First-principles data

DFT-r2SCAN predicts that Ca2Zn2HfN4 (C2/m) has a density of 6.00 g/cm³, an energy above competing phases of 201 meV/atom and a cohesive energy of 4.54 eV/atom.

HSEsol predicts that KAu3S2 (P-3m1) has a theoretical least direct gap of 2.54 eV, a theoretical band gap with spin-orbit coupling of 1.83 eV, a density of 7.20 g/cm³ and an energy above competing phases of 1 meV/atom.

r2SCAN+rVV10 predicts that SrCaSi (F-43m) has a formation energy of -0.49 eV/atom.

DFT-r2SCAN gives LiAgTe (F-43m) a volume of 24.0 Å³/atom.

r2SCAN+rVV10 predicts that RbNb3O2N4 (P-1) has a bulk modulus of 76 GPa.

r2SCAN+U+rVV10 gives RbMnWBr6 (P-6m2) a density of 4.32 g/cm³ and an energy above competing phases of 38 meV/atom.

DFT-HSE06 predicts that ZrNBr (zirconium nitride bromide) (Pmmn) has a theoretical least direct gap of 2.86 eV.

DFT-r2SCAN predicts that Cu2Mg3O4Cl2 (I4/mmm) has a volume of 13.5 Å³/atom.

DFT-r2SCAN predicts that Hf5CoIn2 (I4/mcm) has a density of 11.89 g/cm³, an energy above competing phases of 43 meV/atom, a cohesive energy of 5.39 eV/atom and a states at Fermi level of 0.75 per eV per atom.

DFT-PBE predicts that La2MgO2Se2 (P42/nmc) has a theoretical least direct gap of 2.58 eV.

DFT-PBE gives Gd4CO4 (R-3m) a density of 8.49 g/cm³ and a cohesive energy of 6.50 eV/atom.

DFT-r2SCAN predicts that RbMoS2 (R-3m) has a volume of 22.7 Å³/atom.

DFT-PBE predicts that BaP2N4 (Ima2) has a shear modulus of 56.6 GPa and a Young's modulus of 147 GPa.

DFT-r2SCAN predicts that Fe2GeN3 (Cc) has a theoretical least direct gap of 0.33 eV.

DFT-HSE06 predicts that Be3(SO4)2Cl2 (C2221) has a volume of 18.5 Å³/atom.

DFT-r2SCAN predicts that (NH4)2NaCrF6 (Fm-3m) has a density of 2.46 g/cm³, an energy above competing phases of -1 meV/atom and a cohesive energy of 3.79 eV/atom.

r2SCAN+rVV10 gives Gd8C8Br3 (Pmm2) a density of 7.05 g/cm³, an energy above competing phases of 40 meV/atom, a cohesive energy of 6.09 eV/atom and a states at Fermi level of 0.32 per eV per atom.

r2SCAN+D4 gives Al(OH)3·H2O (Pc) a formation energy of -1.62 eV/atom.

DFT-r2SCAN predicts that rock-salt TaC (Fm-3m) has a formation energy of -0.69 eV/atom. In the lab, it shows a formation enthalpy of -144.1 kJ/mol (compiled thermochemical value).

DFT-r2SCAN predicts that Mg2ZnMn3O8 (C2/m) has a formation energy of -2.25 eV/atom.

r2SCAN+U fit to orders, Monte Carlo gives PdF2-type cobalt(II) fluoride a Néel temperature by the fit to orders of 10 K. In experiments on CoF2 (P42/mnm), the Néel temperature is 40 K.

DFT-r2SCAN predicts that CrF2 (chromium(II) fluoride) (P21/c) has a largest atomic moment of 3.10 μB, a magnetisation of 1.19 T and a lead of parallel spins over the best other order of 1 meV per magnetic atom. Measurements on it find an ordered moment of 3.6 μB (monoclinic distorted rutile, for Cr, neutron powder diffraction).

r2SCAN+rVV10 predicts that orthorhombic BeSiN2 (Pna21) has a shear modulus of 188 GPa and a Young's modulus of 447 GPa.

r2SCAN+U gives KFe4O7 (P312) a largest atomic moment of 3.81 μB, a magnetisation of 0.00 T, a size of the spin polarisation at Fermi level of 0.0 % and a lead of parallel spins over the best other order of -261 meV per magnetic atom.

DFT-r2SCAN gives Li2VCl4 (Imma) a magnetic moment of 0.00 μB/atom.

r2SCAN+rVV10 predicts that CdAsP (P4122) has a volume of 23.4 Å³/atom.

r2SCAN+U gives Co2AsO6 (C2/m) (element: Li) a mean voltage of filling it with Li of 4.76 V and a capacity on filling it with Li of 91 mAh/g.

DFT-r2SCAN gives GdNiP (P-6m2) a volume of 17.3 Å³/atom.

DFT-PBE gives MgV2Ga4 (I4/mmm) a formation energy of -0.17 eV/atom.

r2SCAN+rVV10 gives Rb2TaCl6 (I4/mmm) a magnetic moment of 0.00 μB/atom.

DFT-r2SCAN predicts that CsMgFeTe3 (Cmcm) has a formation energy of -0.76 eV/atom.

DFT-r2SCAN predicts that hexagonal magnesium diboride has a theoretical band gap of 0.00 eV. As measured, it has a band gap of 0 eV (a metal, no gap).